compound  space group  system  functional  remark  calculated VBM–CBM gap [eV]  expt.
Al₂Ge₂O₇  C2/c, #15  -  GGA-PBEsol  -  3.4  -
Cd3HgSe4  Pmn21  (010) surface, 14.9 Å film  DFT-LDA  -  0.7  -
Ta₂NbRu (1 1 0)  Fm3̄m, #225  slab thickness = 9.0 Å  HISS+SOC  -  0.0  -
Ba₂Si (0 0 1)  Pnma, #62  slab thickness = 5.0 Å  HSE12s  doubtful: the gap is so narrow that the bands may be crossed or inverted  0.0  -
Y₂FeNiGe₄  Amm2, #38  -  r²SCAN  -  0.0  -
FeRh2Pt  I-4m2  (100) surface, 3.8 Å film  PBEsol+DMFT  -  0.0  -
Ta₆Nb₅ (1 0 0)  C2/m, #12  slab thickness = 11.7 Å  HISS  -  0.0  -
LaPdAuSn₂ (1 0 0)  P4/nmm, #129  slab thickness = 4.6 Å  HSE  -  0.0  -
FrNaH2  P4/nmm  -  HISS  -  3.8  -
CaGeO₃  C2/c, #15  -  HSE  -  5.0  -
LaFe₂Si (112̄0)  R3̄m, #166  slab thickness = 6.1 Å  optPBE-vdW  -  0.0  -
Ru2PdNiSi4  Pm  -  GAM  -  0.0  -
chalcopyrite CdSiAs₂  -  -  HSE  -  1.5  band gap 1.6 eV (chalcopyrite, 298 K)
Li₃TaO₄  C2/m, #12  -  DFT-LDA  -  2.5  Li3TaO4 (alloy, Fm-3m): band gap 4.65 eV
CsH₂I (0 1 0)  Pmmn, #59  slab thickness = 11.1 Å  HSE  -  4.9  -
Ag4Cu  C2/c  (001) surface, 9.2 Å film  HISS  -  0.0  -